Simulation summary

(001) rock salt ZrC surface, 7.0 Å slab by PBE => density of states within about 0.2 eV of the Fermi level 0.189 states/eV per atom
monoclinic V2ZnO6 (C2, #5), neutral oxygen vacancy (site 3 of 3), simulation box of 36 atoms by HSE06 (remark: doubtful) => theoretical widest gap near the Fermi level 1.470 eV [measured: undoped V2ZnO6 (C2/m): band gap 2.09 eV (powder, diffuse reflectance)]
fluorite-type CuAl2 (Fm-3m, #225) by PBEsol+D3 => density of states within about 0.2 eV of the Fermi level 0.280 states/eV per atom, mean Fermi velocity 11.46 10⁵ m/s
triclinic Ge2Sb4SeTe7 (P1, #1), neutral tellurium vacancy (site 5 of 7), pure-element reservoirs, 28-atom supercell by r2SCAN+rVV10 => formation energy 1.5 eV